Simulation summary

| formula | symmetry | system | method | remark | result | experimental value |
|---|---|---|---|---|---|---|
| HfZrN2 | C2 | - | LAK | doubtful: it includes the strain energy of another functional's geometry | ΔHf -1.8 eV atom⁻¹ | - |
| hafnium ditelluride (HfTe2) | - | free-standing 2D crystal | DFT (PBE) | - | electronic DOS in a window of about ±0.2 eV centered on the Fermi energy 0.243 states/eV per atom; average in-plane Young's modulus of the sheet 44.02 N/m | - |
| tetragonal Ti4CuPd | P4/mmm | - | MACE-MPA-0 (machine-learned potential) | - | bulk modulus B 89 GPa | - |
| orthorhombic Ti2AlLiO6 | Pmm2 | - | r2SCAN meta-GGA | doubtful: two programs disagree under PBEsol | c-axis lattice parameter 4.572 angstrom | - |
| trigonal CuScS2 | P3m1 | -2.4% uniaxial strain along [0001] | PBEsol0 | - | computed electronic band gap 2.5 eV | unstrained CuScS2 (P3m1): band gap = 1.8 eV (optical absorption) |
| rutile manganese difluoride | - | - | LDA+U | - | volume per atom 13 Å3/atom | volume = 13.10 Å³/atom (diffraction) |
| orthorhombic platinum silicide | Pnma | - | r2SCAN meta-GGA | - | volume per atom 15 Å3/atom | volume = 14.79 Å³/atom (diffraction) |
| cubic PbCoNb | F-43m | +3% biaxial strain in the (110) plane | DFT (PBE) | - | volume per atom 20 Å3/atom | - |
| orthorhombic Sn2CO6 | C222 | - | RPBE | doubtful: it includes the strain energy of another functional's geometry | ΔHf -1.0 eV atom⁻¹ | - |
| trigonal ordered Sn0.25Ge0.625Si0.125 | P3m1 | +3.6% shear strain between [0001] and [11-20] | MACE-MPA-0 (machine-learned potential) | - | E(ε) − E(0) 2.761 meV/atom; shearing stress 0.950 GPa | - |
| cubic Ga12Mn4Sr | Im-3m | - | DFT (PBE) | - | net magnetic moment μ 0.2 μB/atom | - |
| monoclinic Ti3VSi2Ge2 | Pm | -1.2% biaxial strain in the (010) plane | r2SCAN meta-GGA | - | volume per atom 15 Å3/atom | - |
| Mo3VS7Se | P3m1 | -0.5% biaxial strain in the (0001) plane | DFT-LDA | - | electronic DOS in a window of about ±0.4 eV centered on the Fermi energy 0.225 states/eV per atom; largest atomic spin magnetic moment 0.003 μB | - |
| rhombohedral Sn3PO4F3 | R3 | - | DFT (PBE) | - | computed electronic band gap 3.9 eV | optical gap = 4.31 eV (at room temperature, by diffuse reflectance, on a powder) |
| CsCl-type CsAu | Pm-3m | +2% uniaxial strain along [110] | B3LYP | - | computed minimum direct band gap 2.635 eV | - |
| HfZrW2Cr2 | Imm2 | - | DFT (PBE) | - | electronic DOS in a window of about ±0.2 eV centered on the Fermi energy 0.530 states/eV per atom | - |